Simulation summary

We ran DFT-r2SCAN on SrNb2S6 in C2/m, No. 12 and found that its lowest ω_opt(Γ) (< 0 if imaginary) is 59.66 cm^-1, its mean high-frequency relative permittivity is 7.900 and its long-wavelength refractive index n∞ averaged over polarisation directions is 2.811.
When NbPtAl2 in P4/mmm is calculated with WC, the density of states N(E) averaged over approximately EF ± 0.2 eV is 0.442 states/eV per atom and the mean Fermi velocity ⟨vF⟩ is 4.405 10⁵ m/s.
When MnRuAs4 in P2/m, No. 10 is calculated with MACE-MPA-0 (machine-learned potential), the Voigt–Reuss–Hill shear modulus is 76.09 GPa, the Young's modulus (Voigt–Reuss–Hill average) is 177.9 GPa, the Poisson's ratio (Voigt–Reuss–Hill average) is 0.169, the longitudinal wave velocity of the polycrystalline aggregate is 5.062 km/s, the vt (polycrystal) is 3.194 km/s and the Debye temperature ΘD from the average sound velocity is 407.7 K.
We ran DFT-HSE06 on Sc3CoIn2 in P4/mmm, No. 123 ((110) biaxial strain, ε = -2.4%) and found that its mean atomic volume is 19.8 A^3/atom.
We ran optB88-vdW on ordered Ga0.5Al0.5N in R3m, No. 160 ((0001) biaxial strain, ε = +2.4%) and found that its strain energy is 17.07 meV per atom and its average of the two in-plane principal stresses (tension taken as positive) is 9.914 GPa.
When La2PdPt in Amm2, No. 38 is calculated with rev-vdW-DF2, the computed E_gap is 0.00 eV.
We ran TASK on CuAlSnTe4 in I-4 and found that its electron effective mass is 0.44 mₑ.
When CuC2N2S2 in P-1, No. 2 is calculated with TASK (remark: not the ground state), the net spin moment is 0.14 μ_B/atom.
When RuTiAl in I4mm is calculated with SevenNet-l3i5 (machine-learned potential), the mean atomic volume is 14.8 A^3/atom.
When CrB-type niobium monoboride is calculated with DFT (LDA), the mean atomic volume is 11.1 A^3/atom. As measured, it has a volume of 11.39 Å³/atom (diffraction).
When RbBe2F5 in C2, No. 5 is calculated with HSE06+BSE, the binding energy E_bind of the lowest momentum-direct exciton is 1.952 eV, the first bright exciton energy EX is 7.664 eV and the n at 589 nm including e–h interaction is 1.425. As measured, RbBe2F5 (phase not stated) has a refractive index of 1.332 (mean index).
We ran DFT-PBEsol on SnGe2Si3N8 in R-3m, No. 166 and found that its bulk modulus is 246 GPa.
When Te4As3PSe2 in Cm, No. 8 is calculated with PET-OMAD-S+D3(BJ) (machine-learned potential), the formation energy from the elements is -0.04 eV/atom.
We ran vdW-DF on sodium aluminum dioxide in I-42d, No. 122 (remark: without LO-TO splitting) and found that its highest-frequency Γ mode without LO–TO splitting is 764 cm^-1.
When V2Mn3Si in R-3m, No. 166 is calculated with DFT-r2SCAN (remark: doubtful), the lowest ω_opt(Γ) (< 0 if imaginary) is 83.66 cm^-1.
When LiGaSeS in I2_12_12_1, No. 24 is calculated with DFT-r2SCAN, the electron effective mass is 0.32 mₑ.
When NaCu2PSe4 in I-42m, No. 121 is calculated with r2SCAN+D4+SOC, the mean atomic volume is 22.0 A^3/atom.
When Mo3Co3Al2 in R32, No. 155 (at a pressure of 4 GPa) is calculated with DFT-PBEsol, the lowest ω_opt(Γ) (< 0 if imaginary) is 77.85 cm^-1.
When ZrIn2Ga in I4/mmm, No. 139 is calculated with DFT-PBEsol (remark: without LO-TO splitting), the highest-frequency Γ mode without LO–TO splitting is 192 cm^-1.
We ran DFT-HSE06 on B4PBiSb2 in R3m and found that its electron effective mass is 0.35 mₑ.
When NiCuIn4 in P4/mmm, No. 123 is calculated with r2SCAN+SOC, the density of states N(E) averaged over approximately EF ± 0.2 eV is 0.343 states/eV per atom.
We ran DFT-PBEsol on BaCa3SbTe2Cl in Immm and found that its bulk modulus is 33 GPa.
When RhPt2Sn in P4/mmm, No. 123 (ε_[110] = +2.4%, uniaxial) is calculated with DFT-r2SCAN, the density of states N(E) averaged over approximately EF ± 0.2 eV is 0.629 states/eV per atom, the mean Fermi velocity ⟨vF⟩ is 2.962 10⁵ m/s, the strain energy is 6.983 meV per atom and the stress along the uniaxial loading direction (positive for tension) is 5.294 GPa.
We ran DFT-r2SCAN on LuOsSi3 in I4mm, No. 107 (using the LaOsSi3 cell parameters) and found that its density of states N(E) averaged over approximately EF ± 0.2 eV is 0.353 states/eV per atom.
When CuTlO2 in R-3m, No. 166 is calculated with DFT (LDA), the lowest ω_opt(Γ) (< 0 if imaginary) is 104.5 cm^-1.
When LaTaN2O in Ima2, No. 46 is calculated with optB86b-vdW (remark: doubtful: it includes the strain energy of another functional's geometry), the formation energy from the elements is -2.18 eV/atom.
When W8Al3B in P422, No. 89 is calculated with MACE-MPA-0 (machine-learned potential) (remark: without LO-TO splitting), the highest-frequency Γ mode without LO–TO splitting is 518 cm^-1.
We ran DFT-r2SCAN on rutile-type silicon(IV) oxide (ε_[100] = -2%, uniaxial) and found that its c-axis length is 2.681 Å, its crystallographic density Dx is 4.306 g/cm³, its nearest-neighbor distance averaged over all atoms is 1.763 Å, its min. O–1NN distance is 1.763 Å, its largest O–ligand distance in the first coordination shell is 1.797 Å and its mean transverse normal strain is 0.542 %. When unstrained SiO2 (stishovite, P42/mnm) is measured, a = 4.18, c = 2.667 Å and the density is 4.28 g/cm³ (298 K, crystallographic).
We ran M06-SX on LaScSb in I4/mmm, No. 139 and found that its density of states N(E) averaged over approximately EF ± 0.2 eV is 0.544 states/eV per atom.
When TiCuZnIn in F-43m, No. 216 is calculated with BEEF-vdW (remark: without LO-TO splitting), the highest-frequency Γ mode without LO–TO splitting is 194 cm^-1.
When barium carbonate in Imm2, No. 44 is calculated with DFT-r2SCAN, the lowest ω_opt(Γ) (< 0 if imaginary) is 58.22 cm^-1.
We ran DFT-r2SCAN on TiAl2 in Cmmm, No. 65 ([100]–[001] shear strain: +6.75%) and found that its lowest ω_opt(Γ) (< 0 if imaginary) is 222.6 cm^-1.